Q: What does DFT (r2SCAN) give for Si on the Zn site (Si_Zn) (6-fold site) in tetragonal zinc orthotitanate (1 in 8)?
A: The lattice parameter a is 5.967 angstrom, the lattice parameter c is 8.306 angstrom, the average bond length at the dopant site (6 nearest neighbors) is 1.816 angstrom and the change in average atomic volume is -1.953 %.

Task: estimate the DFT-PBEsol result for LiBaBiI6 (P312).
Answer: bulk modulus 18 GPa

Q: What does hybrid DFT (HSE06) give for Mg3Ge2 (P43212)?
A: The DOS within ~0.4 eV of EF is 0.241 states/eV per atom.

Q: What does hybrid DFT (HSE06) give for Zn on the Ni site (Zn_Ni) (6-fold site) in GdNi7O12 (Im-3) (1 in 14) (remark: doubtful: the cell isn't fully relaxed)?
A: The DOS within ~0.4 eV of EF is 0.063 states/eV per atom, the spin polarization ratio near the Fermi energy is 100 %, the net magnetic moment of the simulation cell (spin only) is 26 Bohr magnetons and the highest spin magnetic moment among all atomic sites is 6.957 Bohr magnetons.

Q: What does TASK give for F on the O site (F_O) (site 4 of 4) in monazite-type calcium selenate (1 in 16)?
A: The net magnetic moment of the simulation cell (spin only) is 0.999 Bohr magnetons and the highest spin magnetic moment among all atomic sites is 0.259 Bohr magnetons.

Task: estimate the HSE03 result for a two-dimensional crystal of SbAt3 (R-3) (1 layer).
Answer: calculated direct gap Eg,dir 2.352 eV and reciprocal of the direction-averaged inverse hole effective mass 1.060 m_0

Task: estimate the DFT (r2SCAN) result for a neutral Sb antisite on the Ca site (Sb_Ca) (3-fold site) in Ca5SbP2 (I4/mcm) (32-atom cell).
Answer: average outward displacement of the defect's nearest neighbors 0.206 angstrom and maximum atomic displacement in the host lattice 0.496 angstrom

Q: What does LAK give for a (001)-oriented wolframite-type magnesium tungstate surface (7.4 Å film) (remark: doubtful: it includes the strain energy of another functional's geometry)?
A: The γ_surf is 1.41 J/m².

Q: What does DFT-PBEsol give for a neutral H interstitial in CaH12O6Cl2 (P321) (42-atom cell) (remark: doubtful: the cell's symmetry or starting geometry may have kept it from a lower structure)?
A: The maximum atomic displacement in the host lattice is 0.556 angstrom.

Q: What does DFT (r2SCAN) give for Pt on the Pd site (Pt_Pd) in Sc3Pd2Zn7 (C2/m) (1 in 6)?
A: The substitution energy is -0.39 eV.

When AgSbS2 (miargyrite, monoclinic, Cc) is measured, the band gap is 1.72 eV (powder, diffuse reflectance spectroscopy).
Task: estimate the optPBE-vdW result for silver antimony sulfide (AgSbS2) (Pnma).
Answer: calculated direct gap Eg,dir 1.262 eV

Task: estimate the DFT (r2SCAN) result for Ga on the Sn site (Ga_Sn) (site 2 of 4) in Sn4Si3Ge5 (Cm) (25% Ga).
Answer: DOS within ~0.4 eV of EF 0.188 states/eV per atom

Task: estimate the DFT (r2SCAN) result for a neutral vacancy on the Ti sublattice (V_Ti) (4-fold site) in Ti4N3 (Cmmm) (28-atom cell, N-rich).
Answer: defect formation energy -0.05 eV

Experiment gives bulk SrSn4 (Cmcm) a band gap of 0 eV (a metal, no gap).
Task: estimate the DFT-PBEsol result for the (110) surface of SrSn4 (Cmcm) (4.6 Å film).
Answer: calculated band gap Eg 0.00 eV

Task: estimate the PET-OMat-S (machine-learned potential) result for Fe2Ir5Ni2 (C2/m) (remark: not the ground state).
Answer: bulk modulus 208 GPa

Q: What does hybrid DFT (HSE06) give for Mg2AgInS4 (Cm)?
A: The conduction-band effective mass is 0.23 m_0.

Q: What does DFT (r2SCAN) give for the (11-20) surface of SrYZn2Ga2 (P-3m1) (6.7 Å film)?
A: The DOS within ~0.2 eV of EF is 0.786 states/eV per atom.

Q: What does optB88-vdW give for a neutral vacancy on the W sublattice (V_W) (site 3 of 3) in TaW3S5Se3 (P3m1) (36-atom cell)?
A: The DOS within ~0.4 eV of EF is 0.365 states/eV per atom.

Q: What does HSE03 give for the (110) surface of Nb5Mo4Al (P4/mmm) (4.6 Å film)?
A: The DOS within ~0.2 eV of EF is 0.945 states/eV per atom.

Q: What does vdW-DF-C09 give for a (101)-oriented Ca3Pd2 surface (P4/mbm) (14.5 Å film)?
A: The DOS within ~0.2 eV of EF is 0.515 states/eV per atom.

Task: estimate the HSEsol result for a thin film exposing the (010) face of Mg2CuNiGe2 (about 12 Å thick ({001} on the underlying tetragonal axes)).
Answer: calculated band gap Eg 0.00 eV

Q: What does DFT (r2SCAN) give for Eu2Mg4SiGe3 (Amm2)?
A: The V/N is 22.0 Å³ per atom.

Q: What does hybrid DFT (HSE06) give for Cd5Zn2S7 (P1)?
A: The calculated largest energy gap near the Fermi level is 2.330 eV and the calculated electronic gap between occupied and empty levels is 2.330 eV.

Q: What does OFR2 give for CoPd2PtSe6 (R-3)?
A: The enthalpy of formation is -0.29 eV atom⁻¹.